Simulation summary

rVV10 gives a (101) film of CaCo2As2 (about 11 Å thick (on the ordered crystal's own axes), with Sb for the outermost As) a vacuum work function of 4.55 eV. DFT-PBE predicts that the (101) surface of SrNi2Ge2 in I4/mmm (7.7 Å film) has a vacuum work function of 4.38 eV. rSCAN predicts that a Se-on-Te substitution (next to 1 La and 4 Lu) in a sheet of LaLuTe6 (16.7% Se-doped, at an in-plane biaxial strain of +2.4%) (remark: doubtful) has a vacuum work function of 5.29 eV. DFT-PBEsol gives an isolated sheet of ZrSeTe in P3m1, #156 (2-layer-thick film) (remark: doubtful) a vacuum work function of 5.06 eV. DFT (LDA) predicts that the (100) surface of RhAuPb4 in I422 (7.0 Å film) has a vacuum work function of 3.72 eV. DFT-PBEsol gives the (110) surface of Nb2CrFe in P4/mmm (8.6 Å film) a vacuum work function of 4.52 eV. DFT-PBE predicts that an isolated sheet of ReMo3S8 in Pm, #6 (2-layer-thick film) (remark: doubtful) has a vacuum work function of 4.23 eV. DFT (LDA) gives the (100) face of W5Ta in P2/m, #10 (8.2-Å-thick slab) a vacuum work function of 4.47 eV. DFT-PBE gives the (110) face of Al (5.6-Å-thick slab) a vacuum work function of 4.11 eV. When the (110) surface of Al (Fm-3m) is measured, the work function is 4.3 eV (fcc, (110) face, ultraviolet photoemission). PBE+D3(BJ) predicts that the (001) face of β-SbO2 (9.1-Å-thick slab) has a vacuum work function of 5.34 eV. DFT (LDA) gives an isolated sheet of graphite (C) in P6_3/mmc, #194 (2-layer-thick film) a vacuum work function of 4.51 eV. When C (graphene monolayer, P63/mmc) is measured, the work function is 4.4 eV (monolayer, UPS). rev-vdW-DF2 gives a sheet of Fe2SSe in P4mm (4 layers) (remark: doubtful) a vacuum work function of 5.02 eV. DFT-PBE predicts that the (010) face of MoWTaTi in Cmm2, #35 (9.1-Å-thick slab) has a vacuum work function of 4.32 eV. DFT-PBEsol gives a (001) film of MgPt2Al (about 10 Å thick (on the ordered crystal's own axes), with Ag for the outermost Mg) a vacuum work function of 4.85 eV. DFT-PBEsol gives a (101) slab of NiRuSi4 (~13 Å thick ({111} of the parent cubic lattice), outermost Si replaced by Ge) a vacuum work function of 4.53 eV. DFT-r2SCAN gives a (11-20) slab of WZrC2 (ca. 9 Å thick, in the ordered crystal's own setting, outermost W sites occupied by Mo) a vacuum work function of 3.67 eV. DFT-PBE predicts that the (010) surface of TaNbAsP in Imm2 (5.2 Å film) has a vacuum work function of 4.47 eV. PBE+D3(BJ) predicts that a sheet of PdTaNbS6 in Cm (1 layer) has a vacuum work function of 5.51 eV. rSCAN gives the (111) surface of L12 AuCu3 in Pm-3m (8.6 Å film) a vacuum work function of 5.00 eV. r²SCAN+rVV10 gives the (001) face of B20 NiSi (8.9-Å-thick slab) a vacuum work function of 4.86 eV. As measured, NiSi (Pnma) has a work function of 4.82 eV. RPBE gives a (101) slab of CuNi (~8 Å thick ({111} of the parent cubic lattice), outermost Cu replaced by Al) a vacuum work function of 4.64 eV. DFT (LDA) gives a sheet of CoC2N2S2 in C2/m (3 layers) a vacuum work function of 5.00 eV. DFT-r2SCAN gives the (110) face of rocksalt LaSe (8.5-Å-thick slab) a vacuum work function of 2.35 eV. DFT (LDA) gives a (10-10) slab of PtTe2 (t ≈ 14 Å, outermost Te atoms replaced with S) a vacuum work function of 5.78 eV.